DFT results

In experiments on SrBr2 (P4/n), the volume is 32.22 Å³/atom (diffraction).
Task: estimate the SevenNet-0 (machine-learned potential) result for β-SrBr$_2$ [Fm-3m].
Answer: volume 34.7 Å³ per atom

Q: What does PBEsol give for ordered Ga$_{0.875}$Al$_{0.125}$N [P3m1] (+1% (0001) biaxial strain)?
A: The volume is 11.4 Å³ per atom.

Q: What does GFN1-xTB (tight binding) give for Ga1 In5 N6 [P31m] (ε_[1-100] = +2%, uniaxial)?
A: The volume is 16.6 Å³ per atom.

In the lab, unstrained Hg (P21/c) shows a volume of 45.13 Å³/atom (diffraction).
Q: What does PET-MAD-S 1.6 (machine-learned potential) give for Hg [P6/mmm] (ε_[0001] = -1.6%, uniaxial)?
A: The volume is 27.0 Å³ per atom.

Q: What does PBE give for HfZr2TiO8 [I-42m]?
A: The volume is 11.2 Å³ per atom.

Task: estimate the PBE result for Fe2 Mn1 Ni2 [I4mm] (ε_[001] = -1%, uniaxial).
Answer: volume 10.8 Å³ per atom

Task: estimate the SevenNet-l3i5 (machine-learned potential) result for Co3 Ni3 Sb2 [P4mm] (ε_[100] = -0.5%, uniaxial).
Answer: volume 12.8 Å³ per atom

As measured, CdTiO3 (Pm-3m) has a volume of 10.55 Å³/atom (diffraction).
Task: estimate the PET-OMat-S (machine-learned potential) result for cubic perovskite CdTiO$_3$.
Answer: volume 11.8 Å³ per atom

Experiment gives TaCo3 (Pm-3m) a volume of 12.36 Å³/atom (diffraction).
Task: estimate the PBE result for L12 TaCo$_3$.
Answer: volume 12.1 Å³ per atom

Measurements on Mn1 S1 (F-43m) at ambient pressure find a volume of 21.95 Å³/atom (diffraction).
Task: estimate the PBEsol result for Mn1 S1 [P6$_3$/mmc] (at 5 GPa).
Answer: volume 12.5 Å³ per atom

Q: What does PBEsol give for Ag2 As1 Bi1 K4 [Amm2] (+3% (001) biaxial strain)?
A: The volume is 33.1 Å³ per atom.

Task: estimate the MACE-MPA-0 (machine-learned potential) result for ordered Mg$_{0.25}$Cd$_{0.5}$Zn$_{0.25}$O [Pm] (+0.8% (100) biaxial strain).
Answer: volume 14.4 Å³ per atom

Task: estimate the PBE result for GeTiO3 [Amm2].
Answer: volume 12.6 Å³ per atom

Q: What does PET-MAD-S 1.6 (machine-learned potential) give for O6 Rb1 Sc1 Ti2 [I-42m] (at 5 GPa)?
A: The volume is 11.0 Å³ per atom.

Q: What does PBE give for Ag3 Al4 Cu3 La2 [Amm2] (ε_[010] = -0.8%, uniaxial)?
A: The volume is 18.9 Å³ per atom.

Measurements on Ge1 Hf1 O4 (I41/a) find a volume of 10.34 Å³/atom (diffraction).
Task: estimate the PBEsol result for Ge1 Hf1 O4 [R-3m].
Answer: volume 9.9 Å³ per atom

Task: estimate the SevenNet-0+D3(BJ) (machine-learned potential) result for Bi2 O6 Pb1 Zr1 [R3] (R3 configuration, 40% heteroatomic pairs).
Answer: volume 15.7 Å³ per atom

Measurements on SiC (24-layer polytype, R3m) find a volume of 10.37 Å³/atom (diffraction).
Task: estimate the LDA result for SiC [P3m1] (remark: doubtful: it relaxed to a cell whose proportions differ from the given one's by over 8%).
Answer: volume 10.3 Å³ per atom

Q: What does PBE give for Co1 Ir2 Ni1 Si4 [Pm] (-0.5% (001) biaxial strain)?
A: The volume is 13.3 Å³ per atom.

Experiment gives unstrained SiO2 (P3121) a volume of 12.58 Å³/atom (diffraction).
Q: What does BKS (force field) give for SiO2 [Cmce] (+1.5% uniaxial strain along [010])?
A: The volume is 17.5 Å³ per atom.

Experiment gives BaSe (Fm-3m) a volume of 35.94 Å³/atom (diffraction).
Task: estimate the PBE result for rock-salt BaSe [Fm-3m].
Answer: volume 37.2 Å³ per atom

When GeSe (Pnma) is measured, the volume is 22.57 Å³/atom (diffraction).
Task: estimate the CHGNet 0.3.0 (machine-learned potential) result for rock-salt GeSe.
Answer: volume 22.7 Å³ per atom

Q: What does LDA give for Hf1 O7 Si1 Y2 [Cm] (ε_[001] = -0.5%, uniaxial)?
A: The volume is 14.0 Å³ per atom.

Task: estimate the PBE result for Co3 Li2 Mn1 O8 [R3m].
Answer: volume 9.4 Å³ per atom

Task: estimate the LDA result for Ga4 N3 Sb1 [P3m1].
Answer: volume 14.8 Å³ per atom

Q: What does LDA give for As1 Bi1 Ge1 Pb1 [R3m] (-0.75% (10-10) biaxial strain)?
A: The volume is 26.9 Å³ per atom.

Task: estimate the PBEsol result for Ag3 Al5 [Amm2].
Answer: volume 16.2 Å³ per atom

In the lab, Nb3Sb (Pm-3n) shows a volume of 18.24 Å³/atom (diffraction).
Q: What does SevenNet-l3i5 (machine-learned potential) give for A15 Nb$_3$Sb?
A: The volume is 18.7 Å³ per atom.

As measured, OsAs2 (Pnnm) has a volume of 16.66 Å³/atom (298 K, diffraction).
Task: estimate the LAK result for omeiite (OsAs2) [Pnnm].
Answer: volume 17.6 Å³ per atom

Task: estimate the SevenNet-l3i5 (machine-learned potential) result for Ni1 Ru1 W4 [R-3m] (remark: doubtful: it relaxed to a cell whose proportions differ from the given one's by over 8%).
Answer: volume 17.2 Å³ per atom

Task: estimate the PET-MAD-S 1.6 (machine-learned potential) result for SnSiGe2 [R3m].
Answer: volume 25.0 Å³ per atom

Q: What does SevenNet-l3i5 (machine-learned potential) give for Al8 Cu2 Ir1 Ni5 [Cmmm] (-1% (001) biaxial strain)?
A: The volume is 12.5 Å³ per atom.